First-principles data

Formula	Space group	Case	Functional	Remark	Result	observed
BaLuSSn(010) slab	Cmcm	-	r2SCAN meta-GGA	-	work function Φ 1.07 eV	-
Au2ScYb	Fm-3m	-	r2SCAN+rVV10	-	density 12.36 g/cm³; E_hull (compound itself excluded from the hull) 49 meV per atom; cohesive energy of the solid 4.36 eV/atom; total density of states (TDOS) at EF 1.03 per eV per atom	-
Ba4Li3P2Pd	R3m	-	r2SCAN meta-GGA	-	magnetic moment 0.09 μB per atom	-
Ga-doped (10^19.5 cm⁻³) SiGe with x_Ge = 28% and a growth temperature of 800 °C	-	-	r2SCAN	an upper limit	log10 of the compensating charge density in cm⁻³ 12	-
LaTi2Rh	Cmcm	-	r2SCAN meta-GGA	the magnetic order is undecided	largest atomic magnetic moment 0.16 Bohr magnetons; magnetic polarization J 0.00 T; magnitude of the spin polarization at the Fermi level 0.0 %; ferromagnetic stabilization energy relative to the lowest competing magnetic order -1 meV per magnetic atom	-
Ba2IrPt2	Cmce	-	r2SCAN meta-GGA	the magnetic order is undecided	largest atomic magnetic moment 0.30 Bohr magnetons; magnetic polarization J 0.04 T; magnitude of the spin polarization at the Fermi level 31 %; ferromagnetic stabilization energy relative to the lowest competing magnetic order -1 meV per magnetic atom	-
AcRh	Pm-3m	(210) surface	GGA-PBE	-	surface energy γ 0.73 J/m2	-
Hf3N4	P2_1/m	-	r2SCAN meta-GGA	-	calculated electronic band gap 1.68 eV	Hf3N4 (I-43d): band gap 1.8 eV (at an unstated temperature, by x-ray absorption and emission)
AgCa3Ni8	R-3m	-	r2SCAN meta-GGA	the magnetic order is undecided	magnetic moment 0.25 μB per atom	-
AlLuO3 perovskite	-	-	r2SCAN+rVV10	-	stabilisation energy of the self-trapped hole relative to the delocalised hole 0.44 eV; position of the hole polaron level relative to the valence band edge 1.33 eV	-
GaSb with 20% GaAs, doped with 10^19.18 cm⁻³ Zn, grown at 550 °C with anion share 0.5 and 10^−1 bar of hydrogen, annealed at 450 °C	-	-	r2SCAN	an upper limit	log10 of the compensating charge density in cm⁻³ 12	-
ZnO, doped with 10^19 cm⁻³ Li, grown at 1300 °C with anion share 1 and 10^0 bar of hydrogen, annealed at 1100 °C	-	-	HSE (33% exact exchange) with charged-cell correction	hydrogen from H2 or its compound with the anion, whichever gives it the lower chemical potential	acceptor binding energy 0.499 eV	-
I2Mg3Te2	P-4m2	Li incorporated on the Mg sublattice	the study of a defect (r2SCAN+rVV10, against HSE06's band edges, with one trapped carrier's self-interaction removed)	-	ΔHf of the defect at EF = E_VBM + Eg/2 in its most favorable growth limit 0.47 eV	-
NbPtSi	Pnma	-	r2SCAN meta-GGA	-	formation enthalpy -0.86 eV/atom	-
Si: silicon with 1 Cu and 1 Li added, in charge state +1, structure 55c2ae	-	-	r2SCAN meta-GGA	-	energy relative to the initial configuration -1.24 eV	-
FLiSSr	P4/nmm	-	r2SCAN meta-GGA	-	magnetic moment 0.00 μB per atom	-
CuLiO4Sr2(101) slab	I4/mmm	terminated at a different atomic plane	r2SCAN meta-GGA	may be polar	surface energy γ 1.06 J/m2	-
CaS4SiSr	Pnma	-	r2SCAN meta-GGA	-	atomic volume 26.5 Å³ per atom	-
AlGa3As2Sb2 on Ga3InAs4 at +0.5% strain, cation first	-	-	GGA-PBEsol	-	barrier strain magnitude 1.66 %	-
CaPb3(110) slab	Pm-3m	-	r2SCAN+rVV10	-	work function Φ 3.68 eV	-
Ca3Cu2Si2	Imm2	-	r2SCAN meta-GGA	-	atomic volume 22.5 Å³ per atom	-
Ba4Bi2O	I4/mmm	-	GGA-PBE	-	calculated electronic band gap 0.60 eV	-
Al2O3: α-Al2O3 with 1 C, 1 N and 1 O added, and 2 Al removed, in charge state −1, structure f7f6ba	-	-	PBEsol	-	energy relative to the initial configuration -2.31 eV	-
Li2O3Ti	C2/m	-	HSE06 hybrid DFT	-	calculated smallest direct band-gap energy Eg,dir 4.76 eV	-